Calculated properties

When the (110) surface of TaMnRuGa (space group F-43m) (6.4 Å film) is calculated with HSE06 hybrid DFT, the theoretical electronic band gap is 0.00 eV. We ran r2SCAN meta-GGA on a manganese atom occupying a silicon lattice site in wadsleyite (Mg$_{2}$SiO$_{4}$) (1 in 8) and found that its energy of substitution is 4.48 eV. When monoclinic AgMnBr3(010) (space group C2/m) (12.2-Å-thick slab) is calculated with GGA-PBEsol (remark: doubtful: the result may have an error that comes from the set-up or the analysis), the maximum atom-resolved spin moment is 4.460 μB. We ran r2SCAN meta-GGA on D03-ordered Fe$_{3}$Al and found that its N(E) within ~0.4 eV of E$_{F}$ is 0.694 states/eV per atom, its degree of spin polarisation around E$_{F}$ is -56.20 % and its maximum atom-resolved spin moment is 2.693 μB. In the lab, it shows an ordered moment of 1.5 μB (for Fe). We ran BEEF-vdW on Rb$_{2}$VCl$_{3}$F (space group Immm) (remark: not the ground state) and found that its magnetic moment is 0.43 μB per atom. When a hydrogen atom occupying an oxygen lattice site (site 1 of 4) in Ba$_{2}$TiO$_{4}$ (space group P2$_{1}$/c) (1 in 16) is calculated with PBEsol+U, the net μ$_{spin}$ per cell is 1 μB and the maximum atom-resolved spin moment is 0.708 μB. When the La$_{3}$Pt$_{2}$NiZnSn$_{2}$ (010) surface (space group Amm2) (12.9 Å film) is calculated with r2SCAN meta-GGA, the γ$_{surf}$ is 1.02 J/m². We ran HSE06 hybrid DFT on a beryllium atom occupying a boron lattice site (site 3 of 4) in Ga$_{2}$B$_{4}$As$_{3}$Sb$_{3}$ (space group P3m1) (1 in 12) and found that its theoretical widest DOS gap near the Fermi level E$_{F}$ is 0.586 eV and its theoretical HOMO-LUMO gap is 0.000 eV. When ScBi3S6 (space group R-3) is calculated with MS1, the ΔE$_{f}$ is -0.70 eV per atom. When the Mg$_{2}$Cd$_{3}$S$_{4}$Se (11$\bar{2}$0) surface (space group R3m) (8.2 Å film) is calculated with MS-PBEl, the theoretical electronic band gap is 2.46 eV. When neutral cobalt on the iron site in FeCo$_{2}$Ga$_{4}$ (space group I4/mmm) (28-atom cell) is calculated with GGA-PBEsol, the N(E) within ~0.4 eV of E$_{F}$ is 0.551 states/eV per atom, the degree of spin polarisation around E$_{F}$ is 0.52 %, the net μ$_{spin}$ per cell is 1.59 μB and the maximum atom-resolved spin moment is 0.411 μB. When the Pt$_{2}$Ag$_{3}$ (001) surface (space group I4/mmm) (10.3 Å film) is calculated with r²SCAN+SOC (remark: doubtful: it includes the strain energy of another functional's geometry), the γ$_{surf}$ is 1.14 J/m². We ran GGA-PBEsol on an iron atom occupying a chromium lattice site in CrPd$_{9}$Ag$_{2}$ (space group P4/mmm) (1 in 4) (remark: not the ground state; doubtful) and found that its net μ$_{spin}$ per cell is 13.34 μB. When Mo$_{3}$Ti$_{2}$S$_{5}$Se$_{5}$ (space group Cm) is calculated with BEEF-vdW (remark: doubtful: it includes the strain energy of another functional's geometry), the ΔE$_{f}$ is -0.81 eV per atom. When the MgTaIr$_{2}$ (110) surface (space group P4/mmm) (6.3 Å film) is calculated with r2SCAN meta-GGA, the γ$_{surf}$ is 2.30 J/m². We ran rev-vdW-DF2 on neutral aluminum on the palladium site (next to 4 Pd and 8 Pt) in Pt$_{4}$Pd$_{3}$Al (space group I4/mmm) (32-atom cell, from the pure elements) (remark: doubtful: it includes the strain energy of another functional's geometry) and found that its ΔE$_{f}$ is -2.19 eV.